{"compound": "HfSnS2Se2", "space_group": "No. 10", "method": "DFT (LDA)", "remark": "doubtful: it includes the strain energy of another functional's geometry", "E_f [eV/atom]": -0.89}
{"compound": "Th2SiGeO8", "space_group": "I-4m2", "system": "neutral Si vacancy, 48-atom cell", "method": "DFT (r2SCAN)", "computed maximum bandgap in the neighbourhood of the Fermi energy [eV]": 3.826, "computed occupied-unoccupied gap [eV]": 0.120}
{"compound": "HfTiN2", "space_group": "Pmmn", "system": "(001) surface, 12.5 Å film", "method": "rev-vdW-DF2", "computed E_gap [eV]": 0.00}
{"compound": "ordered CdI0.25Br1.25Cl0.5", "system": "2D form", "method": "r2SCAN+D3(BJ)", "remark": "doubtful: it includes the strain energy of another functional's geometry", "alloy formation energy referenced to the corresponding Cd2I3Cl and Cd2Br3Cl sheets [meV/atom]": 0.732}
{"compound": "(010)-oriented BiSeI surface", "space_group": "No. 62", "system": "6.3 Å film", "method": "DFT-PBE", "computed E_gap [eV]": 1.45, "experimental value": "bulk BiSeI (Pnma): optical gap 1.28 eV (optical absorption)"}
{"compound": "niobium molybdenum nitride NbMoN2", "space_group": "No. 44", "method": "DFT-PBEsol", "D(E) averaged from about 0.4 eV below to about 0.4 eV above EF [states/eV per atom]": 0.399}
{"compound": "Cd4Zn2Te5S", "space_group": "No. 1", "method": "DFT-PBEsol", "CBM effective mass [m_0]": 0.07}
{"compound": "palladium silicide PdSi", "space_group": "No. 59", "method": "PET-OMAD-S (machine-learned potential)", "volume per atom [Å³ per atom]": 14.0, "experimental value": "PdSi (Pnma): volume 14.51 Å³/atom (diffraction)"}
{"compound": "ilmenite-type LiNbO3", "space_group": "R-3", "method": "DFT-PBE", "volume per atom [Å³ per atom]": 11.4, "experimental value": "volume 11.26 Å³/atom (diffraction)"}
{"compound": "(11-20)-oriented Ge2Sn surface", "space_group": "No. 164", "system": "8.6 Å film, hydrogen-capped", "method": "DFT (LDA)", "ionization potential (IP) [eV]": 4.62}
{"compound": "SnPt2S2Se4", "space_group": "No. 5", "system": "2D form, 2 layers", "method": "HSE06@PBE", "conduction band minimum below the vacuum level [eV]": 4.33}
{"compound": "Fe3Sn intermetallic", "space_group": "No. 225", "method": "DFT-PBEsol", "D(E) averaged from about 0.4 eV below to about 0.4 eV above EF [states/eV per atom]": 0.886, "degree of spin polarisation around EF [%]": -36.84, "maximum local spin moment [Bohr magnetons]": 2.555, "experimental value": "Fe3Sn (P63/mmc): ordered moment 2.27 μB (single crystal, for Fe, 2 K, SQUID saturation magnetisation per Fe)"}
{"compound": "(110)-oriented zinc blende GaSb surface", "space_group": "No. 216", "system": "13.0 Å film", "method": "DFT (r2SCAN)", "conduction band minimum below the vacuum level [eV]": 4.02, "experimental value": "electron affinity 4.06 eV (single crystal, (110) face, photoelectric threshold minus gap)"}
{"compound": "niobium tungsten molybdenum silicide NbWMoSi6", "space_group": "No. 42", "system": "neutral O interstitial (O_i), 27-atom cell", "method": "DFT-PBEsol", "greatest distance moved by any host atom [angstrom]": 0.207}
{"compound": "Cs3LaLu2S6", "space_group": "C2/m", "method": "DFT (r2SCAN)", "harmonic average of the effective mass of holes over crystal directions [m_0]": 0.645, "mixing energy relative to CsLuS2 and CsLaS2 in the R-3m structure [meV/atom]": 11.99}
{"compound": "cubic CdSe", "space_group": "No. 216", "method": "DFT-PBE", "lattice constant a [angstrom]": 6.184, "ρ_calc [g/cc]": 5.375, "average nearest-neighbour interatomic distance [angstrom]": 2.678, "average distance from Se to its 4 nearest neighbors [angstrom]": 2.678, "experimental value": "a = 6.04 Å (zincblende), density 5.66 g/cm³ (zinc blende)"}